[HSE06@PBE] trechmannite (AgAsS2): calculated band gap = 1.94 eV; vs experiment: AgAsS2 (phase not stated): band gap = 1.95 eV
[WC] trigonal BiCuPdSn in P3m1: density of states within about 0.2 eV of the Fermi level = 0.392 states/eV per atom, mean Fermi velocity = 9.366 10⁵ m/s
[rev-vdW-DF2] rhombohedral Bi2Ge3Te6 in R3m, biaxially strained by -0.8% in the (0001) plane: lattice constant a = 4.243 Å, lattice constant c = 64.48 Å, density = 6.943 g/cm³, mean distance to the nearest neighbour = 2.955 Å, shortest distance from Te to its first shell of neighbours = 2.830 Å, longest distance from Te to its first shell of neighbours = 3.267 Å; vs experiment: unstrained Bi2Ge3Te6 (R3m): density = 7.15 g/cm³ (directly measured density); unstrained Bi2Ge3Te6 (R3m): a = 4.21, c = 61 Å (diffraction)
[GGA-PBE] monoclinic CCrNTi in Cm, +1.2% uniaxial deformation along [010]: lattice constant a = 5.117 Å, lattice constant b = 3.058 Å, lattice constant c = 5.095 Å, density = 5.581 g/cm³, mean distance to the nearest neighbour = 2.075 Å, shortest distance from C to its first shell of neighbours = 2.046 Å
[LDA] monoclinic AgCu2Sn in Pm, +1.6% [010] uniaxial strain, lateral dimensions fixed: calculated band gap = 0.00 eV
[GGA-PBE] rhombohedral N7NbTi2Zr4 in R-3m: lattice constant a = 3.167 Å, lattice constant c = 54.26 Å, density = 6.886 g/cm³, mean distance to the nearest neighbour = 2.227 Å, shortest distance from Nb to its first shell of neighbours = 2.225 Å, longest distance from Nb to its first shell of neighbours = 2.225 Å
[LDA (VWN)] orthorhombic CoNi2W in Pmmm (remark: not the ground state): density of states within about 0.4 eV of the Fermi level = 1.234 states/eV per atom, largest spin moment on one atom = 0.001 μB
[GGA-PBEsol] S8SnTi2Zr, freestanding sheet, isotropic in-plane strain of +2%: electron affinity = 5.86 eV